Calculated properties

PET-OMat-S+D3(BJ) (machine-learned potential) predicts that a neutral N vacancy (next to 3 Si) in ordered Ge<sub>1.5</sub>Si<sub>1.5</sub>N<sub>4</sub> in R3 (28-atom cell, from the pure elements) has a defect formation energy of 4.8 eV.

Experimentally, PbO (Pbcm) has a band gap of 2.8 eV (massicot). HSE06 gives massicot (lead(II) oxide) a calculated widest gap near the Fermi level of 2.859 eV and a calculated gap between filled and empty levels of 2.859 eV.

MACE-MPA-0 (machine-learned potential) gives BaSrZrTiO<sub>6</sub> in F-43m (remark: doubtful: the cell and its end members may not have kept one structure) an energy of mixing from Ba2ZrTiO6 and Sr2ZrTiO6 in the Fm-3m structure of 3.945 meV/atom.

PBE+D3(BJ) predicts that an isolated sheet of gamma-indium monoselenide in R3m (2 layers) has a cleavage energy of 0.3 J/m².

SevenNet-l3i5 (machine-learned potential) gives a substitutional N impurity at the O site (site 1 of 4) in ordered Mg<sub>0.25</sub>Zn<sub>0.75</sub>O in Cm (under -2.4% of biaxial strain in the (11-20) plane, 1 in 16) a substitution energy of 5.2 eV.

SevenNet-l3i5+D3(BJ) (machine-learned potential) predicts that a substitutional Sn impurity at the In site (site 1 of 3) in ordered In<sub>0.75</sub>Ga<sub>0.25</sub>S in P3m1 (1 in 12) has a substitution energy of 0.2 eV.

PBEsol gives a (110)-oriented surface of chalcopyrite cadmium tin arsenide (8.6 Å film) a mean distance to the nearest neighbour of 2.599 Å, a distance between the film's outermost nuclei of 7.332 Å and a shortest distance between two atoms of 2.535 Å.

rev-vdW-DF2 predicts that an isolated sheet of MnGeCl<sub>6</sub> in R3 (1 layer) has a largest spin moment on one atom of 4.374 μB.

r2SCAN gives Sc substituting for Ta in Ta2VC3 in I4/mmm (10% Sc) a lattice constant a of 3.106 Å, a lattice constant c of 13.23 Å, a mean distance from the doped site to its 6 nearest neighbours of 2.239 Å and a change in volume per atom of 0.528 %.

PBE gives a neutral In-on-Al antisite defect (site 2 of 2) in InAl<sub>2</sub>Sb<sub>3</sub> in P3m1 (24-atom cell, from the pure elements) a defect formation energy of 0.1 eV.

r2SCAN gives Hf<sub>2</sub>TiSe<sub>4</sub>Te<sub>2</sub> in P3m1 (remark: doubtful: it includes the strain energy of another functional's geometry) an energy of formation of -1.3 eV per atom.

As measured, bulk RuGe (B20 cubic, P213) has a band gap of 0.15 eV (ceramic, electrical resistivity). WC gives a (001)-oriented surface of B20 RuGe (4.8 Å film) a calculated band gap of 0.0 eV.

MEAM (force field) predicts that FePd in P63/mmc has a volume of 14 Å³ per atom.

LDA predicts that Mg3Lu in Pm-3m has a lattice constant a of 4.514 Å, a density of 4.475 g/cm³, a mean distance to the nearest neighbour of 3.192 Å and a shortest distance between two atoms of 3.192 Å.

PBEsol gives RhCoNi<sub>3</sub> in Imm2 a volume of 11 Å³ per atom.

r²SCAN+D3(BJ) predicts that a (11-20)-oriented surface of ordered LiCl<sub>0.75</sub>Br<sub>0.25</sub> in R-3m (9.3 Å film) (remark: doubtful: it includes the strain energy of another functional's geometry) has a surface energy of 0.5 J/m².

revPBE+D3(BJ) predicts that ordered Ga<sub>0.125</sub>Al<sub>0.875</sub> in R-3m has a density of states within about 0.4 eV of the Fermi level of 0.376 states/eV per atom.

rev-vdW-DF2 predicts that a substitutional Nb impurity at the Ti site in ordered Hf<sub>0.5</sub>Ti<sub>0.5</sub>S<sub>2</sub> in P-3m1 (1 in 4) has a calculated gap between filled and empty levels of 0.000 eV.

PBEsol gives the (100) surface of Ga3NAs2 in Imm2 (7.5 Å film) a mean distance to the nearest neighbour of 2.085 Å, a distance between the film's outermost nuclei of 6.387 Å and a shortest distance between two atoms of 1.860 Å.

optB88-vdW predicts that an isolated sheet of MoSeTe in Pm (2 layers) (remark: doubtful) has a work function of 4.6 eV.

WC predicts that a (100)-oriented surface of ordered CdSe<sub>0.5</sub>Te<sub>0.5</sub> in P4/nmm (6.3 Å film) has a work function of 4.9 eV.

rev-vdW-DF2 predicts that an isolated sheet of MnNi<sub>2</sub>Cl<sub>6</sub> in C2/m (2 layers) has a calculated band gap of 0.5 eV.

PBE+D3(BJ) predicts that a sheet of 1T-HfS2 in P-3m1 (5 layers) has a mean distance to the nearest neighbour of 2.536 Å, a height between the outermost atoms of 25.91 Å and a mean spacing of the layers of 5.749 Å.

HSE06+D3(BJ)-ATM gives BiSbSe<sub>2</sub>S in R3m a calculated band gap of 0.7 eV.

r2SCAN predicts that HfTiTa2Si8 in Cm has an energy of formation of -0.4 eV per atom.

r2SCAN predicts that a (010)-oriented surface of CuAl<sub>3</sub> in R-3m (4.2 Å film) (remark: doubtful: it includes the strain energy of another functional's geometry) has a surface energy of 1.2 J/m².

RPBE gives a (100)-oriented surface of TiTaGeSi<sub>3</sub> in C2 (4.3 Å film) (remark: doubtful: it includes the strain energy of another functional's geometry) a surface energy of 1.4 J/m².

MACE-MPA-0 (machine-learned potential) predicts that Sn<sub>2</sub>GeSi<sub>11</sub>C<sub>2</sub> in Cm has a volume of 19 Å³ per atom.

PBEsol predicts that a (001)-oriented surface of B1 cerium monotelluride (12.5 Å film) has a surface energy of 0.5 J/m².

PBEsol predicts that a neutral Ge-on-Si antisite defect in Si<sub>4</sub>GeC<sub>3</sub> in P-43m (32-atom cell, from the pure elements) (remark: doubtful: it includes the strain energy of another functional's geometry) has a defect formation energy of 0.7 eV.

GFN1-xTB (tight binding) gives SnSi4C5 in Cm a volume of 12 Å³ per atom.

PBEsol predicts that ordered Ta<sub>0.5</sub>Nb<sub>0.5</sub>Ru in P4/mmm has a calculated band gap of 0.0 eV.